{"compound": "CaPtPb2O6", "space_group": "Cmmm", "method": "PBEsol", "remark": "doubtful: the average over energy may be far from the value at the Fermi level itself, and can even change the other way", "density of electronic states g(E) within roughly 0.2 eV on either side of the Fermi level [states/eV per atom]": 0.306}
{"compound": "GaHfMgZn", "space_group": "#47", "system": "(010) biaxial strain, ε = +1.5%", "method": "MACE-MPA-0 (machine-learned potential)", "E_strain [meV/atom]": 3.248, "average in-plane normal stress (+ tensile, − compressive) [GPa]": 1.879}
{"compound": "Ge₃Si₆Sn", "space_group": "#119", "method": "PBEsol", "elastic Debye temperature θD [K]": 437.1}
{"compound": "O₅SeTi₆", "space_group": "#189", "system": "(10-10) biaxial strain, ε = -1%", "method": "GFN1-xTB (tight binding)", "remark": "without LO-TO splitting", "highest Γ-point phonon frequency [1/cm]": 363}
{"compound": "RbCsMgCl4", "space_group": "I4mm", "method": "PBEsol", "E_form [eV per atom]": -2.02}
{"compound": "Cu₂GaGe₃", "space_group": "#115", "method": "WC", "E_form [eV per atom]": 0.02}
{"compound": "RbF2", "space_group": "I4/mmm", "system": "+1% uniaxial strain along [100]", "method": "LDA (VWN)", "density of electronic states g(E) within roughly 0.2 eV on either side of the Fermi level [states/eV per atom]": 1.359, "average vF [10⁵ m/s]": 1.284}
{"compound": "PdSc₂Zn", "space_group": "#225", "method": "LDA", "density of electronic states g(E) within roughly 0.2 eV on either side of the Fermi level [states/eV per atom]": 0.639, "average vF [10⁵ m/s]": 4.332}
{"compound": "AlAsS₄", "space_group": "#82", "method": "r²SCAN+D4", "min. optical phonon freq. at Γ (imag. as negative) [1/cm]": 103.1, "relative permittivity εr (electronic contribution, averaged over directions)": 5.193, "orientationally averaged refractive index in the long-wavelength limit": 2.279, "birefringence (ne − no)": 0.057}
{"compound": "wurtzite zinc sulfide", "system": "shear strain of +4.5% between the [0001] and [11-20] directions", "method": "HSE06+BSE", "index of refraction n at a wavelength of 589 nm accounting for electron-hole attraction": 2.589, "experiment": "unstrained ZnS (phase not stated): refractive index = 2.4 (at 532 nm)"}
{"compound": "Au₄CuSn", "space_group": "#12", "method": "PBEsol", "elastic Debye temperature θD [K]": 150.7}
{"compound": "NaBiS₂ (sodium bismuth sulfide)", "space_group": "#166", "method": "PBEsol", "remark": "without LO-TO splitting", "highest Γ-point phonon frequency [1/cm]": 330}
{"compound": "Cr₅Cu", "space_group": "#65", "method": "PBEsol", "elastic Debye temperature θD [K]": 491.8}
{"compound": "Ag4Au4Ge", "space_group": "I4/mmm", "method": "r2SCAN", "E_form [eV per atom]": 0.01}
{"compound": "Pd₂V", "space_group": "#71", "method": "PET-MAD-S 1.6 (machine-learned potential)", "min. optical phonon freq. at Γ (imag. as negative) [1/cm]": 134.1}
{"compound": "In2Te5", "space_group": "I4/m", "system": "-4.5% biaxial strain in the (001) plane", "method": "PET-OMAD-S (machine-learned potential)", "E_strain [meV/atom]": 26.76, "average in-plane normal stress (+ tensile, − compressive) [GPa]": -3.337}
{"compound": "Ca₄CdCuO₆", "space_group": "#12", "method": "HSE06", "calculated electronic band gap [eV]": 2.59}
{"compound": "alpha-SnS", "space_group": "Pnma", "system": "+1% biaxial strain in the (100) plane", "method": "DD-RSH-CAM", "remark": "doubtful: the result may owe much to the strain of another method's geometry", "calculated Eg^dir [eV]": 1.649, "experiment": "unstrained SnS (orthorhombic alpha, Pnma): smallest direct gap = 1.5 eV"}
{"compound": "CdF₆Na₃", "space_group": "#146", "method": "HSE06", "remark": "doubtful: the average over energy may be far from the value at the Fermi level itself, and can even change the other way", "density of electronic states g(E) within roughly 0.2 eV on either side of the Fermi level [states/eV per atom]": 0.938}
{"compound": "As₂PbTe₄", "space_group": "#166", "method": "r2SCAN", "remark": "doubtful: it includes the strain energy of another functional's geometry", "E_form [eV per atom]": -0.10}
{"compound": "Ba₃Lu₄O₉", "space_group": "#146", "system": "shear strain of +2.25% between the [1-100] and [0001] directions", "method": "CHGNet 0.3.0+D3(BJ) (machine-learned potential)", "E_strain [meV/atom]": 0.973, "tangential stress [GPa]": 0.859}
{"compound": "CoFe₂Mn₂Ni", "space_group": "#99", "system": "same cell size and shape as Fe₂CoPt₂Ni", "method": "PBEsol", "remark": "doubtful; without LO-TO splitting", "highest Γ-point phonon frequency [1/cm]": 218}
{"compound": "Ge₂HfNi₂Pd", "space_group": "#99", "system": "(001) biaxial strain, ε = +3%", "method": "r2SCAN", "mean atomic volume [Å3/atom]": 15.0}
{"compound": "Mg₂O₆SrW", "space_group": "#12", "method": "LDA", "calculated electronic band gap [eV]": 2.85}
{"compound": "BGa₃Ta₃", "space_group": "#44", "method": "r2SCAN", "density [g/cm^3]": 12.39, "mean NN distance [Å]": 2.350, "cell length a [Å]": 3.431, "cell parameter along the b axis [Å]": 3.725, "lattice constant c [Å]": 16.00, "average distance from B to its 2 nearest neighbors [Å]": 2.111}
{"compound": "As₅GaP₂Sb₆", "space_group": "#160", "method": "PET-OMat-S (machine-learned potential)", "mean atomic volume [Å3/atom]": 28.9}
{"compound": "Cd₂MgS₃", "space_group": "#156", "method": "PBEsol", "mean atomic volume [Å3/atom]": 24.0}
{"compound": "B-tantalum pentoxide", "system": "external pressure of 3 GPa", "method": "r2SCAN", "first-shell Ta bond distance (max.) [Å]": 2.144, "relative volume variation [%]": -2.229}
{"compound": "AlGeTe₂", "space_group": "#166", "method": "MACE-MPA-0 (machine-learned potential)", "elastic stiffness c44 [GPa]": 43.07, "polycrystalline Poisson's ratio ν (Hill average)": 0.249, "longitudinal wave velocity of the polycrystalline aggregate [km s⁻¹]": 3.927, "polycrystalline shear wave velocity [km s⁻¹]": 2.271, "elastic Debye temperature θD [K]": 253.3}
{"compound": "EuGe₂ (europium digermanide)", "space_group": "#139", "method": "r2SCAN", "net magnetic moment μ [μ_B/atom]": 2.27}
{"compound": "Sn3GeO8", "space_group": "C2/m", "method": "r2SCAN", "mean atomic volume [Å3/atom]": 11.4}
{"compound": "h-boron nitride", "system": "external pressure of 2 GPa", "method": "r²SCAN+rVV10", "cell length a [Å]": 2.498, "lattice constant c [Å]": 6.214, "density [g/cm^3]": 2.454, "mean NN distance [Å]": 1.442, "shortest B–X distance (X in the first shell) [Å]": 1.442, "first-shell B bond distance (max.) [Å]": 1.442, "experiment": "BN (P63/mmc) at ambient pressure: a = 2.504, c = 6.66 Å; BN (graphite-like, P63/mmc) at ambient pressure: density = 2.25 g/cm³ (crystal specific gravity)"}